Computed values

1. YGa [Cmcm]: LAK enthalpy of formation -0.71 eV per atom [measured: formation enthalpy = -140 kJ/mol (powder, high-temperature direct synthesis calorimetry)]
2. chalcopyrite zinc tin antimonide: r2SCAN0 theoretical Eg (direct) 1.35 eV [measured: band gap = 0.4 eV (chalcopyrite)]
3. Cs2HfF6 [P-3m1]: HSEsol theoretical band-gap energy 9.53 eV
4. rock-salt uranium(II) oxide: vdW-DF-cx magnetic moment per atom 0.94 Bohr magnetons per atom